Computed values

CaZnOS [Pnma] | r²SCAN | electron density of states mass 0.31 m_e | effective density of conduction states at 300 K 4.4e+18 per cm³ | distance to the next conduction band 0.99 eV | hole mass 0.67 m_e | hole density of states mass 0.99 m_e | effective density of valence states at 300 K 2.5e+19 per cm³
Ba4Bi2S [I4/mmm] | r2SCAN+rVV10 shifted to the HSE06 gap | refractive index at 589 nm (across c) 3.22 | refractive index at 589 nm (along c) 3.48
NH4CH2NS2 [Pca21] | r2SCAN+rVV10 | mean electron mass 1.80 electron masses
Mn3Ni12Ge [P4/mmm] | r²SCAN | states at the Fermi level per eV per atom of its element (Mn 3d) 0.20 | states at the Fermi level per eV per atom of its element (Ni 3d) 0.53 | states at the Fermi level per eV per atom of its element (Ge 4s) 0.045 | states at the Fermi level per eV per atom of its element (Ge 4p) 0.25
LiAc4CuO8 [Cmmm] | r²SCAN | field gradient Vzz (Li) 0.36 ×10²¹ V/m² | field gradient's asymmetry (Li) 0.01 | quadrupole coupling size (Li) 0.346 MHz | highest NQR line (Li) 0.173 MHz | field gradient Vzz (Cu) -10.6 ×10²¹ V/m² | field gradient's asymmetry (Cu) 0.00
NiThF6 [Fm-3m] | HSE06 | calculated band gap 6.66 eV
C13H4O2S5 [P-1] | r2SCAN with spin–orbit coupling | r2SCAN gap with the coupling 0.75 eV
C12H12BBrCdN8 [P4/n] | r2SCAN+rVV10 shifted to the HSE06 gap | refractive index at 589 nm (across c) 1.80 | refractive index at 589 nm (along c) 1.75
OsO3F2 [P21/c] | r2SCAN+rVV10 | electron mass (at 23° from [101]) 2.1 m_e | electron mass (along b) 4.0 m_e | electron mass (at 20° from [10−1]) 18 m_e
C28H18N6 [P-1] | r2SCAN+rVV10 | nearest neighbours (H–N) 1.02 Å | nearest neighbours (C–H) 1.08 Å | nearest neighbours (C–N) 1.16 Å | nearest neighbours (C–C) 1.36 Å
NbMn2Pd9 [P4/mmm] | r²SCAN | mean Bader charge (Nb) 1.55 e | mean Bader charge (Mn) 0.95 e | mean Bader charge (Pd) -0.38 e
Sr5Ga4 [C2/m] | r²SCAN | nearest neighbours (Ga–Ga) 2.54 Å | nearest neighbours (Sr–Ga) 3.31 Å
ScPt2Au [P4/mmm] | r²SCAN | states at Fermi level with spin-orbit coupling 0.08 per eV per atom
Sr2V2O7 [Cmc21] | HSE06 | calculated band gap 2.81 eV [experiment: Sr2V2O7 (P-1): band gap 2.97 eV (powder, UV-visible absorption edge)]
SnTaO3 [C2] | r²SCAN | absorption of a small sphere in water (400 to 700 nm) 16 μm²/μm³ | absorption of a small sphere in water (700 to 1350 nm) 3.9 μm²/μm³
Sr6Te3SeS2 [C2/m] | r2SCAN+rVV10 | electron mass (at 4° from a) 0.38 m_e | electron mass (along b) 0.39 m_e | electron mass (at 4° from the normal to the ab plane) 0.40 m_e